compound & symmetry & case & method & remark & volume [Å³ per atom] & lab value \\
\hline
ordered Mg$_{0.5}$Zn$_{0.5}$O & Cmmm & under an applied pressure of 3 GPa & PET-MAD-S 1.6 (machine-learned potential) & - & 12.0 & - \\
HgI3 & C2 & - & HSE06 hybrid DFT & doubtful: it relaxed to a cell whose proportions differ from the given one's by over 8% & 51.4 & - \\
CsAlC$_2$S$_5$O & P1 & - & HSE06 hybrid DFT & - & 22.2 & - \\
cubic Mn$_2$RuSn & F-43m & - & DFT (PBEsol) & doubtful: the cells may be in different spin or electronic states, so their differences needn't come from the stated change & 14.5 & - \\
SnHgSeTe & Pmc21 & - & optB86b-vdW & - & 28.2 & - \\
RbLiHgF$_6$ & P312 & - & r2SCAN+SOC & - & 17.3 & - \\
Sr$_2$NiGe & R3m & - & r2SCAN meta-GGA & - & 31.7 & - \\
TaNb2C2 & Immm & - & HISS+SOC & - & 12.8 & - \\
Mg$_5$ZnTe$_6$ & P-31m & - & r2SCAN+rVV10 & - & 25.6 & - \\
tellurium (Te) & Pm-3m & - & DFT-LDA & - & 31.3 & Te (P3121): volume 33.99 Å³/atom (diffraction) \\
ZrIrAuZn & I-4m2 & - & DFT-LDA & - & 15.8 & - \\
V2Co3Ni & Cmmm & at 10 GPa & MS-PBEl & - & 10.5 & - \\
HfSnO$_4$ & Cmmm & - & DFT (PBEsol) & - & 12.3 & - \\
zinc-blende gallium antimonide & F-43m & - & r2SCAN meta-GGA & - & 28.8 & - \\
TaNi$_2$ & P6/mmm & - & r2SCAN meta-GGA & - & 12.9 & TaNi2 (I4/mmm): volume 13.11 Å³/atom (diffraction) \\
SrMg2PtGe & I4mm & - & DFT (PBEsol) & - & 22.1 & - \\